Calculated properties

Au2HfO5 in I41/amd was studied in r2SCAN, where its V/N equals 12.0 Å³ per atom. BiSc3O6 in P21/m was studied in r2SCAN+rVV10, where its V/N equals 12.7 Å³ per atom. Experiment gives FePO4 (P3121) a volume of 13.66 Å³/atom (293 K, diffraction). FePO4 in C2221 was studied in r2SCAN, where its V/N equals 15.5 Å³ per atom. Au2MoS4 in I-4 was studied in r2SCAN+rVV10, where its V/N equals 23.8 Å³ per atom.